Computed values

crystal	space group	case	method	remark	result	experimental value
alpha-Bi2SeO5	-	(010) plane strained biaxially by +3%	r2SCAN+D3(BJ)	-	longest center-to-vertex distance in the Se coordination polyhedron 1.720 angstrom; (010) out-of-plane strain -2.043 %	-
PbTiTeO6	P-6c2	-	DFT-HSE06	-	calculated E_gap 2.88 eV	-
CGeSi3	C2/m	at a pressure of 4 GPa	MACE-MPA-0 (machine-learned potential)	-	volume per atom 15.8 Å³/atom	-
ordered Ga0.4Al0.6P0.2As0.8	Imm2	constrained to the In2Al3PAs4 lattice	DFT-HSE06	-	calculated E_gap 1.63 eV	-
Ti2NbCoSi4	Pmmm	-	vdW-DF2	doubtful: it relaxed to a cell whose proportions differ from the given one's by over 8%	electronic DOS in a window of about ±0.2 eV centered on the Fermi energy 0.864 states/eV per atom	-
Li2Ba2BiSb	Imma	(001) plane strained biaxially by +1%	DFT (LDA)	-	calculated lowest direct band-gap energy E_dir 0.511 eV	-
La4BiS7	P-4m2	at 1 GPa	DFT-PBEsol	-	electronic DOS in a window of about ±0.4 eV centered on the Fermi energy 0.218 states/eV per atom	-
ordered Hf1.5Ti0.5Pt3	Amm2	(001) plane strained biaxially by -1%	PET-OMat-S (machine-learned potential)	-	strain-induced change in total energy 3.625 meV per atom; mean in-plane stress (negative in compression) -3.361 GPa	-
Zr4AgIn3	P4/mmm	-	SevenNet-0 (machine-learned potential)	-	frequency of the lowest Γ-point optical mode (negative values denote imaginary frequencies) 42.96 1/cm	-
C6H5N3OTe	P21	at 6 GPa	HSE06+D3(BJ)	-	calculated lowest direct band-gap energy E_dir 2.323 eV	-
Nb3Se2	I4/mmm	biaxially strained by +3% in the (001) plane, cell otherwise fixed	r2SCAN+D3(BJ)	-	electronic DOS in a window of about ±0.2 eV centered on the Fermi energy 0.442 states/eV per atom; strain-induced change in total energy 38.19 meV per atom; mean in-plane stress (negative in compression) 10.28 GPa	-
Ta4ZnSnC2	P-6m2	-	SCAN	-	electronic DOS in a window of about ±0.2 eV centered on the Fermi energy 0.513 states/eV per atom	-
Zn5CdGeO8	Immm	-	DFT-PBEsol	-	CBM effective mass 0.20 m0	-
orthorhombic BaSi2	-	(100) plane strained biaxially by +1.2%	DFT-HSE06	-	calculated lowest direct band-gap energy E_dir 1.420 eV	BaSi2 (Pnma): smallest direct gap = 1.39 eV (film, 500 nm, 295 K, direct absorption edge from photocurrent spectrum)
Ba2LaRuO6	P-1	-	DFT-HSE06	-	largest on-site spin moment 2.196 μB	ordered moment = 1.96 μB (powder, for Ru, neutron diffraction)
Li2BaNb2O7	I4/mmm	-	DFT (LDA)	-	hole effective mass (harmonic mean over directions) 1.384 m0	-
ordered Rb1.5KLi0.5As	R-3m	-	DFT-PBEsol	doubtful	ε(0) 17.0	-
LaAu2CdGa2	P-3m1	+3% uniaxial strain along [0001], other dimensions held	mBEEF	-	electronic DOS in a window of about ±0.2 eV centered on the Fermi energy 0.481 states/eV per atom	-
Mg2CdSnO4	Imm2	-	SCAN	-	hole effective mass (harmonic mean over directions) 0.485 m0	-
WTeO6	Cmmm	+1.6% biaxial strain in the (100) plane	DFT-r2SCAN	-	length of lattice vector a 7.276 angstrom; unit-cell parameter b 12.88 angstrom; c-axis lattice parameter 7.689 angstrom; crystallographic density D_x 5.634 g/cm3; average nearest-neighbor distance 1.907 angstrom; minimum distance from O to its nearest neighbors 1.882 angstrom	-
SrLi6Zn4	P-6m2	constrained to the SrMg6Zn4 lattice	HISS	-	electronic DOS in a window of about ±0.4 eV centered on the Fermi energy 0.408 states/eV per atom	-
La2ZrO2	I4/mmm	-	DFT-HSE06	without LO-TO splitting	highest phonon wavenumber at q = 0 (without LO–TO splitting) 466 1/cm	-
CuAgC8P6	Cm	-	DFT (LDA)	-	calculated E_gap 0.00 eV	-
L12 Au3Cu	-	(110) plane strained biaxially by +2%	DFT-r2SCAN	-	volume per atom 16.4 Å³/atom	unstrained Au3Cu (Pm-3m): volume = 17.07 Å³/atom (diffraction)
VAu3	Pm-3m	constrained to the VPt3 lattice	r2SCAN+rVV10	-	net magnetization 0.91 μ_B/atom	-
RbTiBr3	P6_3/mmc	(11-20) plane strained biaxially by -0.8%	DFT-HSE06	doubtful: the k-mesh, or the interpolation on it, may be too coarse	net magnetization 0.20 μ_B/atom	-
Mn2Hf3Si4	C2/m	(001) plane strained biaxially by +1.5%	PET-OMAD-S (machine-learned potential)	-	volume per atom 15.3 Å³/atom	-
Ge3SeTe2	Pmmn	uniaxial strain ∥ [100]: +2.4%	DFT-r2SCAN	doubtful	minimum distance from Te to its nearest neighbors 2.835 angstrom; longest center-to-vertex distance in the Te coordination polyhedron 3.198 angstrom	-
Ir3PtMn	R3m	at a pressure of 2.5 GPa	DFT-PBEsol	-	length of lattice vector a 2.681 angstrom; c-axis lattice parameter 32.69 angstrom; crystallographic density D_x 20.24 g/cm3; average nearest-neighbor distance 2.594 angstrom; mean distance between the manganese site and the 12 closest atoms 2.613 angstrom	-
C24H12Cl4N4O2S8	P-1	at a pressure of 3 GPa	rVV10	-	volume per atom 11.3 Å³/atom	C24H12Cl4N4O2S8 (P-1) at ambient pressure: volume = 13.26 Å³/atom (293 K, diffraction)
HfRhCoGa	F-43m	-	SevenNet-l3i5 (machine-learned potential)	without LO-TO splitting	highest phonon wavenumber at q = 0 (without LO–TO splitting) 134 1/cm	-
V2ReS3Se3	Cm	-	rVV10	-	net magnetization 0.09 μ_B/atom	-